2H-WSe2, Cu_W, 1/8 substitution by DFT-HSE06 → calculated widest gap near the Fermi level 0.265 eV, calculated gap between filled and empty levels 0.000 eV; vs lab value: undoped WSe2 (2H, P63/mmc): band gap = 1.2 eV (bulk, indirect)
Hf2PtSe4Te2, Sb_Te (next to 2 Hf and 1 Pt) in a sheet, 1/10 substitution by DFT-r2SCAN → calculated widest gap near the Fermi level 0.404 eV, calculated gap between filled and empty levels 0.000 eV
Fe4TiSi3 in P4/mmm, No. 123 by DFT-HSE06 → calculated widest gap near the Fermi level 1.140 eV, calculated gap between filled and empty levels 1.140 eV
HfSi2O6 in C2/c, No. 15, Va_O^{0} (site 1 of 3), 36 atoms per supercell by DFT-HSE06 → calculated widest gap near the Fermi level 4.630 eV, calculated gap between filled and empty levels 4.630 eV
LiTl2GaF6 in P-3m1, No. 164 by r2SCAN-L → calculated widest gap near the Fermi level 5.045 eV, calculated gap between filled and empty levels 5.045 eV
delafossite CuInO2, S_O, 3.12% S-doped by DFT-HSE06 → calculated widest gap near the Fermi level 1.711 eV, calculated gap between filled and empty levels 1.711 eV
AgGaSTe in I212121, No. 24 by DFT-HSE06 → calculated widest gap near the Fermi level 1.576 eV, calculated gap between filled and empty levels 1.576 eV
akimotoite (MgSiO3) in R-3, Pb substituting for Mg, 1 in 8 by HISS → calculated widest gap near the Fermi level 6.327 eV, calculated gap between filled and empty levels 6.327 eV; vs lab value: undoped MgSiO3 (enstatite, Pbca): band gap = 8.8 eV (300 K, normal-incidence specular reflectance)
In6GaP4As3 in P1, No. 1 by DFT-HSE06 → calculated widest gap near the Fermi level 0.965 eV, calculated gap between filled and empty levels 0.965 eV
cation-ordered rock-salt Li3NbO4 by evGW0@r2SCAN → calculated widest gap near the Fermi level 6.510 eV, calculated gap between filled and empty levels 6.510 eV
delafossite AgAlO2 in R-3m, No. 166, Te_Ag, 25% Te-doped by AM05 → calculated widest gap near the Fermi level 1.137 eV, calculated gap between filled and empty levels 0.000 eV; vs lab value: undoped AgAlO2 (R-3m): optical gap = 3.6 eV (powder, diffuse reflectance)
Sr3Ga3Ge2TaO14 in P321, No. 150, Va_Ge^{0}, 46 atoms per supercell by WC (remark: doubtful) → calculated widest gap near the Fermi level 0.805 eV